DFT results

When tetragonal Ti-In compound Ti5In4 (I4/mmm) is calculated with DFT-r2SCAN, the V/N is 19.0 Å^3/atom.
We ran PET-OMat-S (machine-learned potential) on monoclinic Cu2GeSTe2 (Cm) and found that its V/N is 24.4 Å^3/atom.
When cubic MgV4S8 (magnesium vanadium sulfide) (F-43m) is calculated with DFT-PBEsol, the V/N is 17.6 Å^3/atom.
When orthorhombic ordered CaPdAs0.75P0.25 (Fmm2) is calculated with DFT-PBEsol, the V/N is 20.4 Å^3/atom.
When ZrTiSi2O8 (I-4m2) is calculated with DFT-HSE06, the V/N is 10.3 Å^3/atom.
We ran DFT-PBEsol on monoclinic ordered NbMo0.75W0.25B (Cm) and found that its V/N is 12.6 Å^3/atom.
We ran r²SCAN+D3(BJ)-ATM on monoclinic RhTeBr (C2/m) and found that its V/N is 25.4 Å^3/atom.
We ran DFT-r2SCAN on Cu3Au-type PbPt3 and found that its V/N is 17.1 Å^3/atom. Experimentally, PbPt3 (Pm-3m) has a volume of 16.71 Å³/atom (diffraction).
When Al4PAsSb2 (P3m1) is calculated with DFT-PBEsol, the V/N is 25.2 Å^3/atom.
When Mg2MnBr6 (P-31m) is calculated with r²SCAN+rVV10, the V/N is 26.5 Å^3/atom.
When Zr4Al (I4/m) is calculated with DFT-r2SCAN, the V/N is 21.7 Å^3/atom.
We ran r²SCAN+D3(BJ)-ATM on ZnInNO (Pca21) and found that its V/N is 13.6 Å^3/atom.
We ran PET-OMat-S (machine-learned potential) on orthorhombic La-Ni-Ga compound La2Ni2Ga (Cmmm) and found that its V/N is 21.7 Å^3/atom.
We ran DFT-PBEsol on triclinic Pd8SnAs2 (palladium tin arsenide) (P-1) and found that its V/N is 15.5 Å^3/atom.
When Be2GeSiAs2P2 (P1) is calculated with MACE-MPA-0+D3(BJ) (machine-learned potential), the V/N is 17.8 Å^3/atom.
When tetragonal Hf-Pd-Cu compound Hf2PdCu (P4/mmm) is calculated with PET-MAD-S 1.6 (machine-learned potential), the V/N is 17.4 Å^3/atom.
We ran DFT-PBEsol on trigonal TaSr5Sb3O15 (P3m1) and found that its V/N is 13.3 Å^3/atom.
We ran DFT (LDA) on hexagonal Fe3GaSi2 (iron gallium silicide) (P6/mmm) and found that its V/N is 12.7 Å^3/atom.
When BaAu3Tl3 (Pmmn) is calculated with DFT-HSE06, the V/N is 26.4 Å^3/atom.
We ran MACE-MPA-0 (machine-learned potential) on monoclinic NbVO5 (niobium vanadium oxide) (P2_1/m) and found that its V/N is 13.9 Å^3/atom.
We ran MACE-MPA-0+D3(BJ) (machine-learned potential) on tetragonal YScRh2Te2 (yttrium scandium rhodium telluride) (P-4m2) and found that its V/N is 21.3 Å^3/atom.
We ran MACE-MPA-0 (machine-learned potential) on Zr6Ni2Li3CuAl6 (P-6) and found that its V/N is 16.6 Å^3/atom.
When monoclinic ordered Cd0.4Hg0.4Zn0.2Se (Cm) is calculated with DFT-PBEsol, the V/N is 27.2 Å^3/atom.
We ran DFT-r2SCAN on monoclinic ordered Sb3Te1.5Se0.5 (Pm) and found that its V/N is 31.4 Å^3/atom.
When PbSnPo2 (R-3m) is calculated with DFT-PBEsol, the V/N is 34.3 Å^3/atom.
When SrO2 (Cmcm) is calculated with r²SCAN+D3(BJ), the V/N is 17.1 Å^3/atom. In experiments on SrO2 (I4/mmm), the volume is 13.76 Å³/atom (diffraction).
When rhombohedral La2CrNiO6 (lanthanum chromium nickel oxide) (R-3) is calculated with MACE-MPA-0 (machine-learned potential), the V/N is 12.1 Å^3/atom.
When monoclinic GeBi2Te4 (C2/m) is calculated with r²SCAN+rVV10, the V/N is 32.6 Å^3/atom. In experiments on GeBi2Te4 (R-3m), the volume is 29.61 Å³/atom (diffraction).
We ran MACE-MPA-0 (machine-learned potential) on CoRhNi4Si6 (I4/mmm) and found that its V/N is 11.4 Å^3/atom.
We ran DFT-PBEsol on monoclinic ordered Cs0.5Rb0.25K0.25CdSb (C2/m) and found that its V/N is 37.1 Å^3/atom.
When Sr4MnRe3Si4 (I-42m) is calculated with r²SCAN+rVV10 (remark: not the ground state), the V/N is 24.1 Å^3/atom.
When trigonal AlHgSCl (P3m1) is calculated with r²SCAN+D3(BJ)-ATM (remark: doubtful: it relaxed to a cell whose proportions differ from the given one's by over 8%), the V/N is 26.1 Å^3/atom.